| Compound | Symmetry | Case | experiment | Method | Remark | Result |
|---|---|---|---|---|---|---|
| μ-phase Ni6Ta7 | - | (10-11) surface, 4.2 Å thick film | - | r²SCAN+rVV10 | - | surface energy 3.26 J/m² |
| ScAsTe | Pnma | - | - | DFT-PBEsol | without LO-TO splitting | highest zone-center phonon frequency 249 cm⁻¹ |
| SnMnS4 | P2/m, monoclinic | two-dimensional structure, number of layers: 3 | - | rVV10 | - | cleavage energy 0.43 J/m² |
| ScTl2BiSe4 | P2/m | neutral Tl vacancy (site 2 of 2), 32-atom cell | - | DFT-HSE06 | - | theoretical widest gap near the Fermi level 1.234 eV; theoretical gap between filled and empty levels 0.000 eV |
| delta-Al3Pd2 | - | - | - | vdW-DF-C09 | - | density of states within about 0.4 eV of the Fermi level 0.240 states/eV per atom |
| ordered Hg0.125Zn0.875S0.5Te0.5 | P3m1, trigonal | neutral zinc vacancy (site 4 of 7), 48-atom host supercell, chemical potentials taken from the elemental phases | - | DFT-PBEsol | - | formation energy 1.48 eV |
| GaZn2PN4 | I-4, tetragonal | (1 0 0) surface, 8.9 Å thick film | - | DFT-PBEsol | - | surface energy 2.80 J/m² |
| GaCo4Mn3 | I4/mmm, tetragonal | - | - | DFT-r2SCAN | - | formation energy -0.19 eV per atom |
| Sn2InCu6Pd6 | C2/m, monoclinic | - | - | PET-MAD-S 1.6 (machine-learned potential) | - | shear modulus (Hill average) 29.19 GPa; Young's modulus (Hill average) 81.23 GPa; highest zone-centre vibration of the computed cell 196.5 cm⁻¹; energy of mixing from Pd2Cu2Sn and Pd2Cu2In in the C2/m structure -0.598 meV/atom; Poisson's ratio (Hill average) 0.392; longitudinal speed of sound in a polycrystal 3.990 km/s |
| VP4 | C2/c | (001) surface, 10.8 Å film | - | DFT-r2SCAN | - | mean distance to the nearest neighbour 2.214 Å; distance between the film's outermost nuclei 9.235 Å; shortest distance between two atoms 2.183 Å |
| Ga4SbAs3 | Amm2 | - | GaAs0.75Sb0.25 (alloy, F-43m): band gap 1.08 eV (film, 300 K, photoemission) | TPSSh | - | theoretical band gap 0.69 eV |
| Pt12Al3Ga | P-42m | - | - | DFT-PBEsol | - | formation energy -0.65 eV per atom |
| Mg12Zn2AlGa | P4/mmm | - | - | PET-OMat-S (machine-learned potential) | - | bulk modulus 39 GPa |
| FeNbO4 | C2/m | N substituting for O (site 2 of 4), 1 in 24 | - | r²SCAN+rVV10 | not the ground state | net spin moment of the cell 29 μB; largest spin moment on one atom 4.020 μB |
| In4Au4Cu3Co | P2/m, monoclinic | - | - | DFT-PBEsol | - | density of states within about 0.4 eV of the Fermi level 0.395 states/eV per atom; energy of mixing from CuAuIn and CoAuIn in the Imma structure -13.41 meV/atom |
| Ruddlesden-Popper Sr2TiO4 | I4/mmm | - | band gap 3.33 eV (Ruddlesden-Popper n=1 layered perovskite, tetragonal, powder, UV-Vis diffuse reflectance) | DSH | - | theoretical widest gap near the Fermi level 4.878 eV; theoretical gap between filled and empty levels 4.878 eV |
| Sc8As3Te3Se | R-3m, rhombohedral | - | - | DFT (LDA) | - | density of states within about 0.4 eV of the Fermi level 0.574 states/eV per atom |
| V2MoMn | P4/mmm | - | - | DFT-PBEsol | - | density of states within about 0.4 eV of the Fermi level 0.626 states/eV per atom |
| Al4Ni2Mn | R-3m, rhombohedral | - | - | r²SCAN+rVV10 | - | density of states within about 0.4 eV of the Fermi level 0.380 states/eV per atom; spin polarisation near the Fermi level -14.87 %; largest spin moment on one atom 3.346 μB |
| Al3AsP2 | Cc | - | - | DFT-PBEsol | - | formation energy -0.53 eV per atom |
| PtSnTi2S8 | P3m1, trigonal | neutral titanium vacancy (site 2 of 2), 36-atom host supercell, chemical potentials taken from the elemental phases | - | DFT-HSE06 | doubtful: it includes the strain energy of another functional's geometry | formation energy 5.79 eV |
| CdK2Cs2P2 | R-3m, rhombohedral | - | - | SOGGA | doubtful: it includes the strain energy of another functional's geometry | formation energy -0.27 eV per atom |
| Al2ScN3 | P-6m2, hexagonal | neutral nitrogen vacancy (next to 3 Al and 2 Sc), 48-atom host supercell, chemical potentials taken from the elemental phases | - | SevenNet-0 (machine-learned potential) | - | formation energy 3.56 eV |
| TiHf3N | Pm-3m, cubic | - | - | DFT-PBEsol | - | volume 17.1 Å³ per atom |
| Bi4Au2Rh | C2/m, monoclinic | neutral gold-on-rhodium antisite, 28-atom host supercell, chemical potentials taken from the elemental phases | - | PET-OMat-S (machine-learned potential) | - | formation energy 0.31 eV |
| AlAu2Zr | Fm-3m, cubic | (1 1 0) surface, 9.3 Å thick film | - | DFT (LDA) | - | work function 4.81 eV |
| Ag2ZnF5 | Cc | In substituting for Zn, 1 in 4 | - | DFT (LDA) | doubtful: the average over energy may be far from the value at the Fermi level itself, and can even change the other way | density of states within about 0.4 eV of the Fermi level 0.472 states/eV per atom |
| BiGaPt2ZrHf | I-4, tetragonal | - | - | PET-OMAD-S (machine-learned potential) | - | formation energy -0.84 eV per atom |
| Ag3Au2Mg2 | C2/m, monoclinic | - | - | AM05 | - | density of states within about 0.2 eV of the Fermi level 0.259 states/eV per atom |
| Li2CdSiS4 | I-4 | - | - | PET-OMAD-S+D3(BJ) (machine-learned potential) | without LO-TO splitting | highest zone-center phonon frequency 514 cm⁻¹ |
| Ga5N4As | R3m | P substituting for N (site 2 of 4), 1 in 16 | - | r²SCAN+SOC | - | density of states within about 0.4 eV of the Fermi level 0.069 states/eV per atom |
| TaMg2N3 | Cmc2_1, orthorhombic | (1 0 0) surface, 10.1 Å thick film | - | optB86b-vdW | - | electron affinity 2.27 eV |